First-principles data

[PBE] Ga3AlAs4 (space group Pm): harmonic mean of the directional hole effective masses = 0.130 mₑ
[MACE-MPA-0+D3(BJ) (machine-learned potential)] MgGeO3 (space group C2/m): atomic volume = 10 Å3/atom; vs measured: MgGeO3 (C2/c): volume = 10.88 Å³/atom (293 K, diffraction)
[LDA] InGaAlAs3, (10-10)-oriented slab, thickness ≈ 7 Å, indices referred to the ordered cell: calculated electronic band gap = 0.9 eV
[PBEsol] GeSe2(010) surface (space group Fdd2), 15.7-Å-thick slab: calculated electronic band gap = 1.3 eV; vs measured: bulk GeSe2 (amorphous): optical gap = 2.2 eV (optical absorption)
[PET-OMat-S (machine-learned potential)] Hf2ZrCN2 (space group Pm): arithmetic mean of the Voigt and Reuss shear moduli = 151.7 GPa, Hill Young's modulus E_H = 375.8 GPa, largest normal-mode wavenumber at the simulation cell's Brillouin-zone center = 612.8 cm⁻¹, E_mix (ref. Hf3CN2 and Zr3CN2, both P21/m) = -0.562 meV per atom, polycrystalline Poisson's ratio ν (Hill average) = 0.239, isotropic aggregate V_P = 6.299 km s⁻¹
[HSE06@PBE] Li4CdP2(11-20) surface (space group R-3m), 6.6-Å-thick slab: calculated electronic band gap = 1.5 eV
[EAM (force field)] MoSi2-type Au2Al(001) surface, 4.4-Å-thick slab: E_surf = 1.4 J m⁻²
[PBEsol] L12 CuNi3(111) surface, 10.1-Å-thick slab: E_surf = 2.2 J m⁻²
[PBE] cubic Laves phase SrPd2 (space group Fd-3m): length of lattice vector a = 7.933 Å; vs measured: a = 7.8 Å (Cu2Mg type (C15), X-ray diffraction)
[PBE] TaNbRu5Co (space group Immm), Zr substituting for Nb, 1 in 4: length of lattice vector a = 5.477 Å, b-axis lattice constant = 5.476 Å, c = 7.720 Å, avg. dopant–NN distance (12 neighbors) = 2.780 Å, change in average atomic volume = 0.658 %
[PW91] TiMg(110) surface (space group Pm-3m), 9.4-Å-thick slab (remark: doubtful: it includes the strain energy of another functional's geometry): E_surf = 0.9 J m⁻²
[r²SCAN+rVV10] Bi2Te2S (space group R-3m), 2D sheet, 3-layer stack: electron affinity = 4.6 eV
[PBEsol] GeSi3 (space group R3m), (11-20) surface, 5.8 Å film, hydrogen-capped: E_vac − E_VBM = 4.8 eV
[PBE] Fe2TeO6 (space group P42/mnm) (remark: not the ground state): length of lattice vector a = 4.675 Å, c = 8.963 Å, theoretical density = 5.684 g/cm3, mean distance to the closest neighbouring atom = 1.912 Å, minimum nearest-neighbour distance = 1.885 Å; vs measured: a = 4.601, c = 9.081 Å (powder, diffraction)
[LDA] Sc3In(111) surface (space group Pm-3m), 7.7-Å-thick slab (remark: doubtful: it includes the strain energy of another functional's geometry): E_surf = 1.4 J m⁻²
[PBE] HfWO4(100) surface (space group I-4m2), 6.0-Å-thick slab: work function = 4.0 eV
[LDA] ZrTiSe2S2 (space group P3m1), point defect I_S (site 3 of 4), on 1 of 12 sublattice sites (remark: doubtful: it includes the strain energy of another functional's geometry): ΔE_sub = 0.3 eV
[HSE06@PBE] HfZr3O8 (space group Amm2), neutral Hf-on-Zr antisite (site 1 of 2), 24-atom cell: calculated maximum gap around the Fermi energy = 6.211 eV, calculated E_gap (HOMO-LUMO) = 6.211 eV
[PBEsol] rock-salt PbSe (space group Fm-3m), (110) surface, 11.0 Å film (remark: doubtful: it includes the strain energy of another functional's geometry): E_surf = 0.5 J m⁻²
[PBEsol] W2Te3S, 2D sheet: ΔH_f = -0.3 eV/atom
[MACE-MPA-0 (machine-learned potential)] delafossite LaCuO2 (space group R-3m), (11-20) surface, 3.9 Å film: E_surf = 0.7 J m⁻²
[r2SCAN] epsilon-ZrH2 (space group I4/mmm), neutral H interstitial, 24-atom cell, H-rich: energy of formation = 0.5 eV
[PBEsol] Bi2PV3C6, 2D sheet (remark: doubtful): E_vac − E_VBM = 5.9 eV
[MACE-MPA-0 (machine-learned potential)] La2TeSO2 (space group Aem2): ΔH_f = -2.6 eV/atom